HSE06 predicts that ZrRu$_2$Si (space group Fm-3m) (3 GPa) has a theoretical direct band gap of 1.004 eV.

rev-vdW-DF2 gives CaI2 (space group R-3m) a theoretical direct band gap of 4.011 eV.

HSE06 gives GaAl$_3$N$_2$As$_2$ (space group Cm) (remark: doubtful) a theoretical direct band gap of 0.631 eV.

HSE06 gives NaSnIrH$_6$ (space group P3m1) a theoretical direct band gap of 2.699 eV.

AM05 gives gamma-TeO$_2$ a theoretical direct band gap of 3.107 eV. When TeO2 (alpha-TeO2 (paratellurite), P41212) is measured, the smallest direct gap is 3.79 eV (powder, diffuse reflectance spectroscopy).

HSE06 predicts that ordered Rb$_2$Se$_{0.5}$Te$_{0.5}$ (space group R-3m) ((11-20) plane strained biaxially by -1.2%) has a theoretical direct band gap of 2.676 eV, an E(ε) − E(0) of 0.976 meV atom⁻¹ and a mean biaxial stress (tension positive) of -0.275 GPa.

HSE06 gives NaGaS$_2$ (space group I-42d) a theoretical direct band gap of 3.829 eV.

evGW0@r2SCAN predicts that RbKCaH$_4$ (space group I4mm) has a theoretical direct band gap of 6.742 eV.

GW (G₀W₀@HSE06) gives PbCl$_4$ (space group C2/c) a theoretical direct band gap of 4.390 eV.

TASK gives Sr$_2$YAgSe$_4$ (space group P2/m) (2 GPa) a theoretical direct band gap of 2.167 eV.

LAK gives PbSi$_4$C$_5$ (space group R3m) a theoretical direct band gap of 1.433 eV.

DD-r2SCANH predicts that HfSnO4 (space group Cmmm) (-4.5% biaxial strain in the (001) plane, other dimensions held) has a theoretical direct band gap of 5.846 eV.

r2SCAN+rVV10 gives zinc-blende MnN a theoretical direct band gap of 0.555 eV.

HSE06+D3(BJ) gives LaSbS$_2$F$_2$ (space group Pmn2$_1$) a theoretical direct band gap of 2.646 eV and a directionally averaged hole effective mass (harmonic mean) of 1.270 m_0.

WC gives MgZn$_3$S$_2$Se$_2$ (space group R3m) a theoretical direct band gap of 1.624 eV.

N12-SX gives ordered Cs$_{0.4}$Li$_{0.6}$I (space group C2/m) (8 GPa) a theoretical direct band gap of 4.595 eV.

DD-RSH-CAM gives RbLiGa$_2$S$_4$ (space group I-4) ((100) plane strained biaxially by +2%) a theoretical direct band gap of 4.232 eV.

r2SCAN+D3(BJ) gives FrK4Br5 (space group Immm) a theoretical direct band gap of 4.733 eV.

HSE06 gives KNaZn$_2$As$_2$ (space group P-3m1) a theoretical direct band gap of 1.284 eV.

optB88-vdW predicts that Li₂ZnGeS₂Se₂ (space group C2) has a theoretical direct band gap of 1.485 eV.

HSE06+D3 gives CaClI (space group C2/m) a theoretical direct band gap of 5.380 eV.

HSE06 gives wurtzite ZnS (space group P63mc) (+2.25% uniaxial strain along [1-100], other dimensions held) a theoretical direct band gap of 3.173 eV. As measured, unstrained ZnS (2H, P63mc) has a band gap of 3.91 eV (2 K, gap at Gamma).

r2SCAN gives LiRhTe$_2$ (space group R-3m) a theoretical direct band gap of 0.956 eV.

RS-DDH gives HfZr$_2$TiO$_8$ (space group P-42m) a theoretical direct band gap of 5.418 eV.

BEEF-vdW gives SrGaAs (space group P3m1) (lattice fixed to that of SrGaSb) a theoretical direct band gap of 0.863 eV.

SCAN+rVV10 gives TiAs$_2$O$_6$H$_2$ (space group P-3) (lattice fixed to that of TiAs$_2$O$_6$F$_2$) a theoretical direct band gap of 3.604 eV.

HSE06 gives SrAlGaSe₄ (space group Ama2) a theoretical direct band gap of 3.461 eV.

HSE06+D3(BJ) predicts that TaO$_2$At (space group Cmcm) has a theoretical direct band gap of 1.229 eV.

evGW0@r2SCAN gives HfZrRh$_2$Sb$_2$ (space group R3m) a theoretical direct band gap of 2.017 eV.

HSE06 gives orthorhombic perovskite YInO$_3$ a theoretical direct band gap of 4.302 eV.

DSH predicts that Zn$_3$S$_2$Se (space group R3m) has a theoretical direct band gap of 3.268 eV.

r2SCAN0 gives Ba$_3$BN$_3$ (space group P4/mmm) a theoretical direct band gap of 2.230 eV.